Calculated properties

| compound | symmetry | case | method | atomic volume [Å^3/atom] | experimental value |
|---|---|---|---|---|---|
| tetragonal SnMgO2 | P-4m2 | - | PBEsol | 15.3 | - |
| tetragonal AlRu2Ta | P4/mmm | - | PBE | 14.8 | - |
| α-magnesium antimonide | - | -3% biaxial strain in the (0001) plane | PBE | 25.9 | unstrained Mg3Sb2 (P-3m1): volume = 26.18 Å³/atom (diffraction) |
| fcc calcium | Fm-3m | at 1.5 GPa | PET-OMAD-S (machine-learned potential) | 37.5 | Ca (Fm-3m) at ambient pressure: volume = 43.63 Å³/atom (299 K, diffraction) |
| tetragonal Ga3PBi2 | I-4m2 | - | PBEsol | 27.4 | - |
| fluorite-type Sn2Pt | - | +3% uniaxial strain along [111] | MACE-MPA-0 (machine-learned potential) | 23.7 | unstrained Sn2Pt (Fm-3m): volume = 22.25 Å³/atom (diffraction) |
| trigonal CuPd2Sb | P3m1 | - | r2SCAN | 17.0 | - |
| trigonal Hg2MgTe3 | P3m1 | - | PET-OMAD-S (machine-learned potential) | 34.2 | - |
| cubic Laves phase SrPd2 | Fd-3m | - | LDA | 19.0 | volume = 19.97 Å³/atom (diffraction) |
| cubic rubidium sulfide | - | - | PET-OMAD-S (machine-learned potential) | 37.6 | volume = 37.31 Å³/atom (diffraction) |
| copper (Cu) | - | at 4 GPa | MACE-MPA-0 (machine-learned potential) | 11.7 | Cu (Fm-3m) at ambient pressure: volume = 11.60 Å³/atom (diffraction) |
| trigonal Hf2CO | P-3m1 | - | SevenNet-0 (machine-learned potential) | 12.3 | - |
| cubic Al4Ni3Co | Im-3m | - | PET-OMat-S (machine-learned potential) | 11.9 | - |
| PtAu | R-3m | - | MACE-MPA-0 (machine-learned potential) | 16.7 | - |
| orthorhombic ordered W0.5Mo0.5Ge0.5Si0.5 | Pmm2 | - | r2SCAN | 15.3 | - |
| tetragonal AlSc2N3 | I4/mmm | - | r2SCAN | 10.5 | - |
| rock-salt ScP | Fm-3m | - | PBEsol | 18.1 | volume = 18.74 Å³/atom (diffraction) |
| cubic antiperovskite potassium auride oxide | - | at 3 GPa | r2SCAN | 25.7 | K3AuO (Pm-3m) at ambient pressure: volume = 28.78 Å³/atom (diffraction) |
| cubic Zn3V | Pm-3m | - | PET-OMAD-S (machine-learned potential) | 13.3 | volume = 14.24 Å³/atom (diffraction) |
| quicklime (CaO) | - | +1.6% uniaxial strain along [111] | PET-MAD-S 1.6+D3(BJ) (machine-learned potential) | 13.7 | unstrained CaO (Fm-3m): volume = 13.92 Å³/atom (300 K, diffraction) |
| cubic ordered K0.75Li1.25S | P-43m | - | LDA | 21.5 | - |
| tetragonal ordered Cs0.5K0.5I | P4/mmm | - | PBEsol | 50.5 | - |
| trigonal GaBP2 | P3m1 | - | MACE-MPA-0+D3(BJ) (machine-learned potential) | 15.2 | - |
| trigonal ordered In0.5Ga0.5N | P3m1 | -1% biaxial strain in the (0001) plane | PBEsol | 13.2 | - |
| AuCu3-type In3Y | Pm-3m | - | PBEsol | 23.8 | volume = 24.33 Å³/atom (diffraction) |
| trigonal InPdAu2 | P3m1 | - | PBEsol | 17.5 | - |
| tetragonal ordered Ga0.5Al0.5P | P-4m2 | - | GFN1-xTB (tight binding) | 21.9 | - |
| cristobalite-type boron phosphate | - | +1% biaxial strain in the (100) plane | r2SCAN | 10.7 | unstrained BPO4 (I-4): volume = 10.38 Å³/atom (diffraction) |
| α-tantalum | - | -0.75% biaxial strain in the (001) plane | r2SCAN | 17.9 | unstrained Ta (Im-3m): volume = 18.06 Å³/atom (diffraction) |
| hexagonal GaAuO2 | P6_3/mmc | - | PBEsol | 12.0 | - |
| rocksalt titanium carbide | - | -1.5% uniaxial strain along [111] | GFN1-xTB (tight binding) | 9.7 | unstrained TiC (Fm-3m): volume = 10.13 Å³/atom (diffraction) |
| wurtzite zinc sulphide | - | at 8 GPa | Stillinger-Weber (force field) | 18.6 | ZnS (P63mc) at ambient pressure: volume = 19.81 Å³/atom (diffraction) |